DFT results

1. AlAu2Pd3 (space group Cmmm), Zn atom occupying a Pd lattice site (13-fold site), 5.56% Zn-doped: optB88-vdW mean density of states in a window of roughly ±0.4 eV centred on EF 0.302 states/eV per atom
2. SnTa2V3 (space group P63/mmc): r²SCAN+SOC mean density of states in a window of roughly ±0.4 eV centred on EF 1.080 states/eV per atom
3. Au3Ni (space group P4/mmm), neutral C interstitial defect, 32-atom supercell: hybrid DFT (HSE06) (remark: doubtful: the average over energy may be far from the value at the Fermi level itself, and can even change the other way) mean density of states in a window of roughly ±0.4 eV centred on EF 0.332 states/eV per atom
4. SnTi3 (space group Pm-3m), Sc atom occupying a Ti lattice site, 4.17% Sc-doped: r²SCAN+D3(BJ)-ATM mean density of states in a window of roughly ±0.4 eV centred on EF 1.313 states/eV per atom
5. Ba3In5 (space group P63/mmc), neutral In vacancy (10-fold site), 32-atom cell: hybrid DFT (HSE06) mean density of states in a window of roughly ±0.4 eV centred on EF 0.456 states/eV per atom
6. TiTaW2 (space group F-43m): hybrid DFT (HSE06) mean density of states in a window of roughly ±0.4 eV centred on EF 0.876 states/eV per atom
7. Al3Ca2Ga4Zn (space group C222): hybrid DFT (HSE06) mean density of states in a window of roughly ±0.4 eV centred on EF 0.189 states/eV per atom
8. MgLa2YN (space group P4/mmm): DFT (r2SCAN) mean density of states in a window of roughly ±0.4 eV centred on EF 0.772 states/eV per atom
9. PdGeTe (space group P213), neutral Pd-on-Ge antisite, 24-atom cell: optB86b-vdW mean density of states in a window of roughly ±0.4 eV centred on EF 0.394 states/eV per atom
10. C5Ge2Si3, P atom occupying a Si lattice site (site 2 of 3) in a sheet, sublattice concentration 1/12: hybrid DFT (HSE06) mean density of states in a window of roughly ±0.4 eV centred on EF 0.083 states/eV per atom
11. Co3NPd (space group Pm-3m), In atom occupying a Pd lattice site, sublattice concentration 1/8: hybrid DFT (HSE06) mean density of states in a window of roughly ±0.4 eV centred on EF 0.242 states/eV per atom, spin polarization near the Fermi level -62.12 %, total spin magnetic moment of the cell 45.55 Bohr magnetons, highest spin magnetic moment among all atomic sites 2.086 Bohr magnetons
12. CHf3N3Zr3 (space group P1): r²SCAN+rVV10 mean density of states in a window of roughly ±0.4 eV centred on EF 0.501 states/eV per atom
13. ErIr2Si2 (space group I4/mmm): HISS mean density of states in a window of roughly ±0.4 eV centred on EF 0.209 states/eV per atom, spin polarization near the Fermi level 1.71 %, highest spin magnetic moment among all atomic sites 3.005 Bohr magnetons [measured: ordered moment = 8.76 μB (for Er, neutron diffraction and Mössbauer study)]
14. AsGaNi5 (space group P4/mmm): r²SCAN+rVV10 mean density of states in a window of roughly ±0.4 eV centred on EF 0.415 states/eV per atom
15. C4MoNbSi2 (space group P3m1), Sb atom occupying a Si lattice site (site 1 of 2), sublattice concentration 1/8: hybrid DFT (HSE06) (remark: doubtful: the cell isn't fully relaxed) mean density of states in a window of roughly ±0.4 eV centred on EF 0.347 states/eV per atom
16. Mo2N4TaW (space group C2), neutral C interstitial defect, 24-atom supercell: rev-vdW-DF2 mean density of states in a window of roughly ±0.4 eV centred on EF 0.408 states/eV per atom